Calculated properties

Calculations on a (100) surface slab of AuCuZr (about 8 Å thick, with Ag for the outermost Au) with r²SCAN yield an electron work function of 3.84 eV.
Calculations on enargite AsCu₃S₄ with r2SCAN+rVV10 yield a calculated largest energy gap near the Fermi level of 0.953 eV and a calculated HOMO-LUMO gap of 0.179 eV. As measured, it has a band gap of 1.24 eV.
Calculations on HfFe2Ni3 in Imm2 with r²SCAN yield a ν_VRH of 0.325, a vL (polycrystal) of 5.168 km/s, a transverse wave speed cT in a polycrystalline solid of 2.629 km/s and a Debye temperature ΘD from the average sound velocity of 376.3 K.
Calculations on the point defect Te_{Se}× (site 3 of 5) in Cd₇Se₅Te₃Zn in P3m1 (48-atom cell, from the pure elements) with GGA-PBEsol yield an E_f of 0.40 eV.